DFT results

orthorhombic RuNbZr2N4 (space group Pmm2) by r2SCAN+rVV10 -> electronic density of states near the Fermi level (within about 0.2 eV) 0.576 states/eV per atom
HfNiAl5 (space group P4/mmm) by r²SCAN -> phonon contribution to the basal-plane electrical resistivity at room temperature 13.44 μΩ cm, c-axis electron-phonon resistivity at room temperature 29.47 μΩ cm, λ_ep 0.327, electron mean free path at room temperature 10.26 nm
tetragonal V4Ta (space group I4/m) by PET-MAD-S 1.6 (machine-learned potential) -> isotropic shear modulus μ (Hill approximation) 27.98 GPa, VRH Young's modulus 78.88 GPa, stiffness matrix element C11 189.0 GPa, stiffness matrix element C12 133.7 GPa, stiffness matrix element C13 111.8 GPa, stiffness matrix element C33 218.2 GPa
AuGa4AlSb6 (space group P3m1) by r²SCAN -> enthalpy of formation -0.16 eV/atom
tetragonal Ni2LuSi2 (space group I4/mmm) by r²SCAN (remark: without LO-TO splitting) -> ω_max(Γ) 427 cm⁻¹
tetragonal CdSrF4 (space group I41/a) by vdW-DF2 -> mean atomic volume 15.9 Å3/atom
HfZr2TiO8 (space group I-42m) by GGA-PBEsol (remark: without LO-TO splitting) -> ω_max(Γ) 733 cm⁻¹
CdHg3Te4 (space group I-42m), at 3 GPa by r2SCANh -> calculated energy gap 0.50 eV
trigonal Lu2C (space group P-3m1) by r²SCAN -> density ρ 9.651 g/cm^3, average nearest-neighbor distance 2.398 angstrom, cell length a 3.479 angstrom, c 5.943 angstrom, average distance from the Lu site to its 3 nearest neighbors 2.398 angstrom
tetragonal PtAl2 (space group I4/mcm) by HSE -> mean atomic volume 16.1 Å3/atom; vs experiment: PtAl2 (Fm-3m): volume 17.20 Å³/atom (diffraction)
trigonal Sr2CN2F2 (space group P-3m1), +1% uniaxial strain along [1-100] by r²SCAN (remark: without LO-TO splitting) -> ω_max(Γ) 2118 cm⁻¹
Ta8CuRuRh2 (space group I4/mmm) by DFT-LDA -> electronic density of states near the Fermi level (within about 0.4 eV) 0.885 states/eV per atom
tetragonal GaTiSc2C (space group P4/mmm) by PBEsol+DMFT -> largest screened d-shell local moment in the paramagnetic phase 0.195 μB, maximum equal-time d-shell moment 1.587 μB, QP mass enhancement 1.141
tetragonal ordered ZrIn0.5Al0.5 (space group P4/mmm), -0.5% biaxial strain in the (100) plane by SCAN -> electronic density of states near the Fermi level (within about 0.2 eV) 0.610 states/eV per atom, ⟨v_F⟩ 4.368 10⁵ m/s, E_strained − E_unstrained 0.945 meV/atom, direction-averaged in-plane stress σ_ip (positive for tension) -1.073 GPa
rhombohedral Na2GeTeO6 (space group R-3) by GGA-PBEsol (remark: without LO-TO splitting) -> ω_max(Γ) 781 cm⁻¹
orthorhombic MoTiGe (space group Pmm2) by SevenNet-0 (machine-learned potential) -> mean atomic volume 15.7 Å3/atom